MgCd3Ge8 (R-3m) | DFT (LDA) | V/N 21.2 Å^3/atom
B5N3AsP (Amm2) | DFT-HSE06 | V/N 10.5 Å^3/atom
Nb2IrCo5 (Amm2) | rMS-RPBEl | V/N 12.3 Å^3/atom
Ta2NbRu (P4/mmm), -0.75% biaxial strain in the (100) plane | SCAN | V/N 16.3 Å^3/atom
omega-titanium, +1.5% uniaxial strain along [0001] | MEAM (force field) | V/N 17.9 Å^3/atom [experimental value: unstrained Ti (P63/mmc): volume = 17.66 Å³/atom (diffraction)]
magnesium acetylide (C2/m) | DFT-PBEsol | V/N 11.9 Å^3/atom
Co4Al3Sn (P4/mmm) | DFT-r2SCAN | V/N 12.2 Å^3/atom
stannite Cu2CdSiTe4 | DFT (LDA) | V/N 27.2 Å^3/atom
BeHg4Se5 (I-4), +2% biaxial strain in the (001) plane | PET-OMAD-S (machine-learned potential) | V/N 26.1 Å^3/atom
ZrRuNiSi2 (I-4m2) | HISS | V/N 14.2 Å^3/atom
CuSnBi (F-43m), at 4.5 GPa | GAM | V/N 24.3 Å^3/atom
SnGe6C (P3m1), +0.75% uniaxial strain along [0001] | DFT-r2SCAN | V/N 21.6 Å^3/atom
Ag2LuGaSe4 (I-4) | WC | V/N 26.4 Å^3/atom
ScRhPt2 (P4/mmm), -1% uniaxial strain along [100] | DFT-r2SCAN | V/N 15.3 Å^3/atom
Cd2GeSiAs4 (I-4) | PET-OMAD-S (machine-learned potential) | V/N 24.4 Å^3/atom
Ga3AlSbP2N (Pmm2) | DFT-HSE06 | V/N 19.1 Å^3/atom
scandium chloride (R-3) | SCAN+rVV10 | V/N 25.4 Å^3/atom [experimental value: volume = 26.11 Å³/atom (293 K, diffraction)]
Sr2SeTe (R3m) | DFT-PBEsol | V/N 44.8 Å^3/atom
BaMg2P2O8 (R-3) | DFT-PBEsol | V/N 12.0 Å^3/atom
ScHf3C2S2 (P3m1) | SevenNet-0 (machine-learned potential) | V/N 14.9 Å^3/atom
Cu3TaS2Te2 (Cmm2), +3% uniaxial strain along [010] | DFT-r2SCAN | V/N 24.0 Å^3/atom
CdHgZn2Te4 (Cm), +1% uniaxial strain along [100] | PET-OMat-S (machine-learned potential) | V/N 33.1 Å^3/atom
LiCuZn2 (P63/mmc) | DFT-r2SCAN | V/N 14.5 Å^3/atom
Cu2InGaO4 (P2/m) | PET-OMAD-S (machine-learned potential) | V/N 12.2 Å^3/atom